Calculated properties

rVV10 predicts that NbMoSe₄ (space group Pmma) has a length of lattice vector a of 12.96 Å, a lattice parameter b of 3.432 Å and a lattice constant c of 5.952 Å.
DFT (PBEsol) predicts that a Ge_Ga center in ScInGa₂O₆ (space group P-3m1) (1 in 6) has a length of lattice vector a of 3.328 Å, a lattice constant c of 11.85 Å, an average distance from the dopant site to its 5 nearest neighbors of 1.876 Å and a volume change per atom of 1.028 %.
DFT (PBE) gives InAlSbBi (space group R3m) a length of lattice vector a of 4.624 Å, a lattice constant c of 22.61 Å, a crystallographic density D_x of 5.623 g/cc, an average nearest-neighbor distance of 2.765 Å and a shortest interatomic distance of 2.697 Å.
DFT (PBEsol) gives a Zn_Ga center (site 4 of 4) in Ga₄Al₂PAs₅ (space group P3m1) (1 in 12) a length of lattice vector a of 3.956 Å, a lattice constant c of 19.70 Å, an average distance from the dopant site to its 4 nearest neighbors of 2.426 Å and a volume change per atom of -0.275 %.
DFT (PBE) predicts that a F_O center (next to 2 Al) in ScAlO₃ (space group R32) (16.7% F) has a length of lattice vector a of 5.238 Å, a lattice constant c of 13.54 Å, an average distance from the dopant site to its 2 nearest neighbors of 2.088 Å and a volume change per atom of 3.818 %.
DFT (PBEsol) gives fcc Co a length of lattice vector a of 3.471 Å. Experimentally, it has a = 3.55 Å (fcc, 298 K).
DFT (PBEsol) predicts that ordered Ga₀.₇₅Al₀.₂₅As (space group Pm) has a length of lattice vector a of 6.940 Å, a lattice parameter b of 4.015 Å and a lattice constant c of 13.21 Å.
DFT (PBEsol) predicts that BaZnF₄ (space group Cmc2₁) has a length of lattice vector a of 4.186 Å, a lattice parameter b of 14.55 Å, a lattice constant c of 5.837 Å, a crystallographic density D_x of 5.208 g/cc, an average nearest-neighbor distance of 2.109 Å and a shortest interatomic distance of 1.973 Å. In the lab, it shows a = 4.184, b = 14.496, c = 5.825 Å (113 K, diffraction, on the paper's own axes).